LiCr2Mo3O12 in #14 was studied in r2SCAN+U, where its magnetic moment per atom equals 0.00 μB/atom.

Within r2SCAN, Th3AsN3 in #148 is found to have a K0 of 105 GPa.

Ba2ZnSi2O7 in #15 was studied in G₀W₀@r2SCAN, before the exciton, where its theoretical G0W0 band gap without excitonic effects equals 7.01 eV.

Within r2SCAN, ZrFe4Al8 in #139 is found to have a spin-spiral energy gain over the lowest collinear state of 0.0 meV per magnetic atom, a relative reduction in the energy cost of a spin twist due to competing magnetic couplings of 5 %, an angle away from parallel or antiparallel alignment for the spiral's nearest rotating spins of 0.00 deg and a spin-spiral twist rate q of 0 ° per nm.

magnesium cyanamide in #122 was studied in DD-r2SCANH, where its theoretical electronic band gap equals 7.21 eV.

Within r2SCAN, FePt2Be in #123 is found to have a V/N of 12.6 A^3/atom.

Within r2SCAN, LiSr2Cu2 in Cmmm is found to have a ρ of 3.64 g/cm^3, an E_compound − E_competing phases of 43 meV per atom, a cohesive energy of 2.61 eV atom⁻¹ and a total density of states (TDOS) at EF of 0.55 per eV per atom.

Within r2SCAN, BaAlSiH in #156 is found to have a theoretical electronic band gap of 0.97 eV.

Within r2SCAN, rock salt barium sulfide is found to have a K0 of 45 GPa. When it is measured, the bulk modulus is 55.1 GPa (high-pressure X-ray diffraction).

Within PBEsol+DMFT at 600 K with a fixed double counting, paramagnetic, Sr4Ni3C5 in #12 is found to have a PM-state E_gap (DMFT) of 0.0 eV, a DMFT mass enhancement of 1.15, a DMFT electronic specific heat coefficient per formula unit of 7.8 mJ/(mol K²), a highest DMFT-calculated instantaneous local moment along the quantization axis of 1.02 μB and a largest persistent on-site moment along one axis in the paramagnetic DMFT solution of 0.08 μB.

Within r2SCAN+rVV10, Cs2GeSe3 in #12 is found to have a ρ of 4.31 g/cm^3, an E_compound − E_competing phases of -33 meV per atom and a cohesive energy of 3.36 eV atom⁻¹. In experiments on Cs2GeSe3 (monoclinic), the density is 4.248 g/cm³ (calculated from X-ray cell).

Si2BP in #122 was studied in r2SCANh, where its V/N equals 15.1 A^3/atom.

Within r2SCAN, mullite-type Bi2Ga4O9 is found to have a magnetic moment per atom of 0.00 μB/atom.

strontium tellurite in #14 was studied in HSE06, where its theoretical minimum direct energy gap equals 5.11 eV.

SrZn2O3 in Immm was studied in r2SCAN, where its E_f equals -2.06 eV atom⁻¹.

Within r2SCAN+DMFT at 600 K with a fixed double counting, paramagnetic, Hf2Co3Ni4 in #12 (double counting: fixed, kelvin: 600) is found to have a PM-state E_gap (DMFT) of 0.0 eV and a largest persistent on-site moment along one axis in the paramagnetic DMFT solution of 0.40 μB.

GdNbO4 in C2/c was studied in r2SCAN, where its modulus of rigidity (G) equals 59 GPa and its E equals 156 GPa.

strontium pyroniobate in #4 was studied in r2SCAN, where its ρ equals 5.17 g/cm^3, its E_compound − E_competing phases equals -10 meV per atom and its cohesive energy equals 6.51 eV atom⁻¹. Experimentally, Sr2Nb2O7 (Cmc21) has a density of 5.1 g/cm³ (X-ray density).

Within r2SCAN, Sc6Sb5Te in #12 is found to have a V/N of 25.4 A^3/atom.

Within r2SCAN, Sc2Fe3Ir in P63/mmc is found to have a ρ of 8.19 g/cm^3, an E_compound − E_competing phases of 40 meV per atom, a cohesive energy of 5.30 eV atom⁻¹ and a total density of states (TDOS) at EF of 0.55 per eV per atom.

Within r2SCAN+rVV10, RbNaS in #129 is found to have a ρ of 2.86 g/cm^3, an E_compound − E_competing phases of -48 meV per atom and a cohesive energy of 2.98 eV atom⁻¹.

Within r2SCAN, the (10-2) surface of AgBi5S8 in #12 is found to have a surface formation energy of 0.35 J/m2.

Within r2SCAN, the (211) surface of Zr2Co2Zn in #127 is found to have a workfunction of 3.96 eV.

Within r2SCAN, the (10-2) surface of Dy4Mg3Co2 in P2/m is found to have a surface formation energy of 0.96 J/m2.